First-principles data

RPBE gives Cl4 Cu1 Rb2 (Cmce, orthorhombic) a Cu spin moment of 0.52 μB.

rVV10 predicts that skutterudite CeRu4P12 has a magnetic moment per atom of 0.00 μB/atom.

revPBE predicts that Ca1 Ir1 O3 (Cmcm, orthorhombic) has an effective isotropic shear modulus μ of 68.1 GPa, an isotropic Young's modulus of 177 GPa, an isotropic Poisson's ratio of 0.300, a c11 of 354 GPa, a c12 of 77.9 GPa and a c13 of 56.1 GPa.

hybrid DFT (HSE06) gives ferroelectric LiTaO3 (R3c, rhombohedral) a theoretical band gap of 5.44 eV. Experiment gives it a band gap of 4.8 eV (powder, UV-vis diffuse reflectance).

vdW-DF3-opt2 gives Ag1 Gd1 Ge1 (P-62m, hexagonal) a magnetic moment per atom of 2.34 μB/atom.

r2SCAN+D3 gives tetragonal LaOCl an a-axis length of 4.104 Å and a length of lattice vector c of 6.898 Å. When it is measured, a = 4.109, c = 6.865 Å (PbFCl type).

DFT-PBE predicts that chalcopyrite CdSiAs2 (I-42d, tetragonal) has a formation energy of -0.13 eV atom⁻¹. Experimentally, it has a formation enthalpy of -74.5 kJ/mol.

DFT-PBEsol predicts that half-Heusler TiCoSn has a volume per atom of 16.9 Å³ per atom. When TiCoSn (F-43m) is measured, the volume is 18.08 Å³/atom (diffraction).

r2SCAN+D3 predicts that Nb2 O7 Sr2 (Cmc2_1, orthorhombic) has an εs of 44.3. In the lab, it shows a static permittivity of 42 (at 100 kHz).

DFT (LDA) gives calcite CaCO3 (R-3c) an a-axis length of 4.947 Å and a length of lattice vector c of 16.427 Å. In the lab, it shows a = 4.99, c = 17.002 Å (trigonal).

revPBE predicts that Bi1 Eu1 O9 W2 (Pnma, orthorhombic) has a formation energy of -2.05 eV atom⁻¹.

PBE0 predicts that Bi2 Cd1 S4 (C2/m, monoclinic) has a theoretical min. direct gap of 2.99 eV.

rev-vdW-DF2 gives B6 Eu1 (Pm-3m, cubic) a formation energy of -0.49 eV atom⁻¹.

HSE06+D3 gives F4 O1 W1 (P-1, triclinic) (remark: D3 may have made this false) a formation energy of -2.56 eV atom⁻¹. Experiment gives F4 O1 W1 (C2/m) a formation enthalpy of -1414.5 kJ/mol, or -2.4434 eV/atom (298 K).

B3LYP predicts that In1 Rb1 S2 (C2/c, monoclinic) (on the r2SCAN+rVV10 structure) has a theoretical band gap of 3.55 eV.

r2SCAN, harmonic gives zircon-type ErPO4 (remark: without LO-TO splitting) a highest optical phonon frequency at Γ of 1066 cm⁻¹. In the lab, ErPO4 (I41/amd) shows a highest zone-centre phonon of 1060 cm⁻¹ (single crystal, 295 K, polarised Raman scattering).

DFT-PBEsol predicts that delta-TiH2 has a formation energy of -0.59 eV atom⁻¹. Experiment gives it a formation enthalpy of -130.3 kJ/mol (reaction calorimetry with H2 gas at 323 K).

B3LYP predicts that zircon-type YCrO4 has a c33 of 310 GPa, a c44 of 51.6 GPa and a c66 of 19.0 GPa.

r2SCAN+D4, Reuss's bound, as under hydrostatic pressure gives α-BeH2 (Ibam) a bulk modulus of 27 GPa.

B3LYP gives β-tungsten oxide (W10O29) a magnetic moment per atom of 0.00 μB/atom.

HSEsol predicts that orthorhombic K3SbS4 (remark: the highest of several in any direction) has an ωLO(q → 0) of 404 cm⁻¹.

r2SCAN0 gives beta-NiAl a volume per atom of 11.5 Å³ per atom. In the lab, it shows a volume of 11.96 Å³/atom (diffraction).

PBE0 predicts that EuOs4Sb12 (Im-3) has an a-axis length of 9.310 Å. When EuOs4Sb12 (Im-3) is measured, a = 9.325 Å (single crystal, 296 K, single-crystal X-ray diffraction).

r2SCANh gives hexagonal TbInO3 (P6_3cm, hexagonal) a formation energy of -2.87 eV atom⁻¹.

r2SCAN+D4 gives antifluorite Li2Te a formation energy of -1.19 eV atom⁻¹. Measurements on Li2Te (Fm-3m) find a formation enthalpy of -85 kcal/mol, or -1.23 eV/atom (298 K).

PBE+D3 gives Ce1 Rh3 (Pm-3m, cubic) a magnetic moment per atom of 0.00 μB/atom.

r2SCANh predicts that TbB2 (P6/mmm) has a volume per atom of 12.2 Å³ per atom. In the lab, TbB2 (P6/mmm) shows a volume of 12.20 Å³/atom (diffraction).

r2SCAN0 predicts that spinel ZnCo2O4 has an a-axis length of 8.009 Å. Experimentally, it has a = 8.047 Å (spinel).

AFQMC gives KCN (Pmmn) (on the r2SCAN structure) an atomization energy per atom of 4.83 eV atom⁻¹.

PBE0 gives C15 ZrMo2 (Fd-3m, cubic) an a-axis length of 7.564 Å. Experimentally, it has a = 7.596 Å (C15).

HSEsol predicts that L12 ZrRh3 has a formation energy of -0.89 eV atom⁻¹.

r2SCAN+D3 predicts that rock-salt MgS (Fm-3m, cubic) has an a-axis length of 5.170 Å. Experimentally, it has a = 5.2 Å (cubic, 298 K).